Simulation summary

Formula, Symmetry, Case, Method, Result, experiment
Mo2NiAl9, P1, "neutral Al vacancy (site 5 of 5), 36-atom cell", r2SCAN, average outward displacement of the defect's nearest neighbors -0.036 angstrom; displacement d_max of the most displaced host atom 0.135 angstrom, -
Cs2UBr6, Fm-3m, -, MS-PBEl, maximum atom-resolved spin moment 2.105 μ_B, -
FePt, No. 12, -, LDA, density of electronic states g(E) within roughly 0.2 eV on either side of the Fermi level 0.968 states/eV per atom; mean Fermi speed 3.068 10⁵ m/s; spin polarization near E_F -21.88 %; maximum atom-resolved spin moment 2.721 μ_B, FePt (P4/mmm): ordered moment 2.8 μB (for Fe)
AuAg3(001) surface, No. 63, 4.7 Å slab, TM, E_vac − E_F 4.79 eV, -
ordered NbW0.8Mo0.2(101) surface, No. 123, 6.3 Å slab, r2SCAN, surface energy 3.42 J/m^2, -
CeMn2Si2, No. 139, -, PBEsol, volume 15.6 Å³/atom, -
CuIn4, No. 12, -, N12, density of electronic states g(E) within roughly 0.4 eV on either side of the Fermi level 0.401 states/eV per atom, -
In4GaP4As, Imm2, "(100) surface, 6.2 Å film", HSEsol, CBM depth below vacuum 4.54 eV, -